First-principles data

Co1 Pd1 (P-6m2) ((1,1) superlattice) was studied in PBEsol, where its highest spin moment of any atom equals 1.912 Bohr magnetons, its directionally averaged bare plasma frequency equals 6.284 eV, its bare in-plane plasma frequency ωp,ab equals 6.450 eV, its c-axis Drude plasma frequency equals 5.937 eV, its ρ × λ (directional average) equals 6.978 10⁻¹⁶ Ω m² and its resistivity–mean free path product in the basal plane equals 6.598 10⁻¹⁶ Ω m². Measurements on Co1 Pd1 (phase not stated) find an ordered moment of 2 μB (for Co, neutron diffraction).
BaNi2AsP (Cmmm) (1 + 1 superlattice) was studied in PBE, where its E_f equals -0.73 eV per atom.
Within PBEsol, ordered Hf0.25Ti0.25Zr0.5N (Pmm2) ((1,1) superlattice) is found to have a near-Fermi-level density of states (DOS, window half-width ≈ 0.4 eV) of 0.290 states/eV per atom.
Within PBE+D3(BJ), a 2D sheet of Hf1 S1 Te1 (two monolayers stacked with a 180° twist, tellurium above tellurium) is found to have an a-axis lattice constant of 3.749 Å, a ⟨dNN⟩ of 2.653 Å, a thickness d from the bottommost to the topmost atom of 9.557 Å and a centre-to-centre interlayer spacing of 6.325 Å.
D019 Ti3Ga was studied in revPBE (remark: doubtful: it includes the strain energy of another functional's geometry), where its E_f equals -0.28 eV per atom.
Within PBE+D3(BJ), a 2D sheet of C2 Nb1 Sb1 (2L, parallel, top-layer Sb over bottom-layer Nb) is found to have a work function φ of 4.75 eV.
Within PBEsol, O2 Sr1 (Cmcm) is found to have an E_f of -1.98 eV per atom. As measured, O2 Sr1 (I4/mmm) has a formation enthalpy of -640 kJ/mol (298 K).
Within PBE+D4, a 2D sheet of ordered In0.5Ga0.5Se0.5Te0.5 (2L, parallel, top-layer Se over bottom-layer Te) is found to have a calculated Eg of 1.18 eV.
ordered Ta0.5Nb0.5WGeSi3 (Pm) ((1,1) superlattice) was studied in r²SCAN, where its E_f equals -0.27 eV per atom.
Within r²SCAN+D3(BJ), Ca1 H2 (Fm-3m) is found to have a longitudinal sound speed in the polycrystalline material of 7.118 km/s, a polycrystalline shear wave velocity of 4.346 km/s and a ΘD (elastic) of 607.8 K.
Li6O2BrCl (P4/mmm) (1 + 1 superlattice) was studied in PBEsol, where its E_f equals -1.82 eV per atom.
Within PBE, Ge1 N2 O1 Si1 (Cm) ((1,1) superlattice) (remark: doubtful) is found to have a hole effective mass mh* harmonically averaged over directions of 2.950 m0.
Ni was studied in revPBE, where its near-Fermi-level density of states (DOS, window half-width ≈ 0.4 eV) equals 1.485 states/eV per atom, its DOS spin polarization near EF equals -68.75 % and its highest spin moment of any atom equals 0.630 Bohr magnetons. Experimentally, it has an ordered moment of 0.62 μB (for Ni, neutron scattering).
Within PET-OMat-S (machine-learned potential), Ag1 Pb1 (P4/nmm) ((2,2) superlattice) is found to have a G_Hill of 14.50 GPa, an E_VRH of 39.67 GPa, a Poisson's ratio (Voigt–Reuss–Hill average) of 0.367, a longitudinal sound speed in the polycrystalline material of 2.550 km/s, a polycrystalline shear wave velocity of 1.167 km/s and a ΘD (elastic) of 134.7 K.
Co1 Fe1 Mn1 Ni2 (Pm) ((1,1) superlattice) was studied in r²SCAN, where its near-Fermi-level density of states (DOS, window half-width ≈ 0.4 eV) equals 0.782 states/eV per atom, its DOS spin polarization near EF equals -59.87 % and its highest spin moment of any atom equals 3.515 Bohr magnetons.
Within PET-OMat-S (machine-learned potential), AgCuIn2Se2S2 (C2) (1 + 1 superlattice) is found to have a G_Hill of 18.10 GPa, an E_VRH of 48.76 GPa, a frequency of the highest optical mode at Γ in the computed cell of 281.3 1/cm, a Poisson's ratio (Voigt–Reuss–Hill average) of 0.347, a longitudinal sound speed in the polycrystalline material of 3.875 km/s and a polycrystalline shear wave velocity of 1.877 km/s.
Within rev-vdW-DF2, Sn2Ge2SeSTe2 (Pm) (2 + 2 superlattice) is found to have an E_f of -0.24 eV per atom.
Within LDA, Hf1 N1 Zr1 (Cmmm) ((1,1) superlattice) is found to have a near-Fermi-level density of states (DOS, window half-width ≈ 0.4 eV) of 0.474 states/eV per atom.
L12 Fe3Pt (Pm-3m) was studied in PBEsol, where its calculated density equals 12.18 g/cm^3, its ⟨dNN⟩ equals 2.595 Å, its a-axis lattice constant equals 3.670 Å and its mean separation ⟨d⟩ between platinum and its 8 closest neighbors equals 2.595 Å. Experimentally, it has a = 3.73 Å (L1_2 cubic).
Within PBEsol+U, rutile TiO2 is found to have a calculated Eg of 2.17 eV. Experiment gives TiO2 (P42/mnm) a band gap of 3.03 eV (rutile, direct forbidden).
Nb1 Sb1 Te8 (P4/m) ((2,2) superlattice) was studied in PBE, where its near-Fermi-level density of states (DOS, window half-width ≈ 0.4 eV) equals 0.392 states/eV per atom.
ordered Cs0.25K0.25Na0.5Au (Pmmm) ((1,1) superlattice) was studied in r²SCAN, where its near-Fermi-level density of states (DOS, window half-width ≈ 0.4 eV) equals 0.112 states/eV per atom.
Co2Zn2O2TeSe (P3m1) (1 + 1 superlattice) was studied in PBEsol, where its calculated density equals 6.131 g/cm^3, its ⟨dNN⟩ equals 2.083 Å, its a-axis lattice constant equals 3.513 Å, its unit-cell parameter c equals 12.35 Å, its mean separation ⟨d⟩ between tellurium and its 4 closest neighbors equals 2.584 Å and its mean separation ⟨d⟩ between selenium and its 4 closest neighbors equals 2.367 Å.
zinc-blende GaN (F-43m) was studied in r²SCAN, where its calculated density equals 6.112 g/cm^3, its ⟨dNN⟩ equals 1.948 Å, its a-axis lattice constant equals 4.498 Å and its mean separation ⟨d⟩ between gallium and its 4 closest neighbors equals 1.948 Å. As measured, it has a density of 6.095 g/cm³ (zincblende) and a = 4.52 Å (3C, 298 K).